crystal & symmetry & system & method & remark & result & measured \\
\hline
Si: the Si(001) surface with 1 N, 3 P and 2 H added, and 3 Si removed, structure 3b3d63 & - & - & DFT (r2SCAN) & - & E − E_initial -0.29 eV & - \\
CaLuPd₂ & P4/mmm, No. 123 & H interstitial defect & DFT (r2SCAN) & - & binding energy of a single interstitial H atom 0.53 eV; volume occupied by a single inserted H atom 2.3 Å³; net cell magnetic moment change ΔM for one added H atom 0.00 μB & - \\
F–Si(O)–S–Si–OH dimers & - & - & DFT (PBE) & - & strain and steric energy 0.81 eV per dimer; ionisation energy 5.82 eV & - \\
PdS₂ & Pnnm, No. 58 & - & DFT (r2SCAN) & - & total magnetic moment per atom 0.00 μB per atom & - \\
LuHfCu₄ & P4/mmm, No. 123 & H interstitial defect & DFT (r2SCAN) & - & binding energy of a single interstitial H atom 0.32 eV; volume occupied by a single inserted H atom 1.5 Å³ & - \\
orthorhombic MnFeP & Pnma & - & DFT (r2SCAN) & - & maximum atomic magnetic moment μ_max 3.33 μB; magnetisation μ_0M 1.34 T; unsigned degree of spin polarisation at E_F 15 %; min(E_non-FM) − E_FM 15 meV per magnetic atom & ordered moment 2.6 μB (for Mn) \\
ε-Tm₂S₃ & - & - & hybrid DFT (HSE06) & 4f levels left out & calculated E_gap 3.42 eV & Tm2S3 (cubic): band gap 2.43 eV \\
KIn₃Cl₄ & P2₁/m, No. 11 & (100) facet & r2SCAN+rVV10 & - & surface energy γ 0.26 J/m^2 & - \\
Ba₃Y₄O₉ & R3, No. 146 & - & DFT (r2SCAN) & - & total magnetic moment per atom 0.00 μB per atom & - \\
TaPtSi & Pnma, No. 62 & - & DFT (r2SCAN) & - & mean atomic volume 15.1 Å³/atom & - \\
Ba₂ZnPN & C2/m, No. 12 & (111̄) facet & r2SCAN+rVV10 & - & surface energy γ 0.59 J/m^2 & - \\
C in Al15Ga21N36 & - & - & VASP (PBE) & - & level position in the gap, E_t − E_VBM 0.6778 eV; h⁺ capture barrier 0.109 eV; DLTS peak position 300 K; E_em 3.19 eV & - \\